Computed values

crystal, symmetry, system, theory, volume [Å³/atom], observed
CuLiS, "P-6m2, hexagonal", -, SG4, 15.1, -
B2 NiMn, Pm-3m, -0.8% uniaxial strain along [110], HSEsol, 12.4, unstrained NiMn (Pm-3m): volume 13.23 Å³/atom (diffraction)
SnGeSi4, "P3m1, trigonal", under 4 GPa pressure, PBEsol, 21.6, -
Al3RuZr2, "R-3m, rhombohedral", -, N12, 16.9, -
ZnHfS2O, Cc, -, MACE-MPA-0 (machine-learned potential), 17.6, -
AlAgRu4Mo2, "R-3m, rhombohedral", -2.4% uniaxial deformation along [0001], TM, 14.3, -
BiLaK2S4, "P2/m, monoclinic", -, LDA, 26.5, -
In6Sb2SeS3, "Amm2, orthorhombic", -, r2SCAN, 25.0, -
Pb5Ge4Si3, "P3m1, trigonal", -, r2SCAN+SOC, 28.7, -
CaLaIr, I4mm, -, BLYP, 29.8, -
WNb3O8, "R3m, rhombohedral", -, r2SCAN+D3(BJ), 12.0, -
Al2GaInP4, "P-42m, tetragonal", +0.8% uniaxial deformation along [001], TM, 21.4, -
ZrTa3Si3GeTe4, Cm, -, r2SCAN+D3(BJ), 21.4, -
Rh4W, "I4/m, tetragonal", -, AM05, 13.7, -
dinickel silicide, "P-62m, hexagonal", -, PBEsol, 10.7, Ni2Si (P63/mmc): volume 10.22 Å³/atom (diffraction)
AsSeCl, "C2/m, monoclinic", under 2 GPa pressure, PET-MAD-S 1.6+D3(BJ) (machine-learned potential), 22.9, -
RhLiCs2Br6, "P-3m1, trigonal", -, PET-OMAD-S (machine-learned potential), 30.5, -
AlCuIr2, "Fm-3m, cubic", -, LDA, 12.9, -
SnAgNi2, "P63/mmc, hexagonal", -, PBEsol, 14.9, -
Al4Mo2Sc, "I4/mmm, tetragonal", -, r2SCAN, 16.5, -
Al2InN3, "I-4m2, tetragonal", -1.5% uniaxial deformation along [110], r2SCAN, 11.9, -
Nb2Ca3O8, "C2/m, monoclinic", -, r2SCAN, 14.6, -
Si5C3, "I-42m, tetragonal", -1.5% uniaxial deformation along [001], non-SCC DFTB (tight binding), 14.1, -
CuPdZrMg, "F-43m, cubic", -, rev-vdW-DF2, 16.8, -
SrCaLa2Pt, P4/mmm, -, r2SCAN, 39.3, -
CrB-type YSi, Cmcm, +3% biaxial strain in the (100) plane, PBEsol, 21.9, -
Cu2Pd, "C2/m, monoclinic", under 2 GPa pressure, EAM (force field), 12.8, -
Al3InP2Sb2, "Cm, monoclinic", -, r2SCAN, 25.8, -
Hf2GeS4Se2, "Cm, monoclinic", -1% uniaxial deformation along [010], r2SCAN+D3(BJ), 23.2, -
BaPdBiO6, P312, -, PBEsol, 16.0, -
Zn4Cu6VTa, "I4/mmm, tetragonal", -, PBEsol, 12.6, -
AlGaNiRu, "Pmmm, orthorhombic", -, r2SCAN, 12.6, -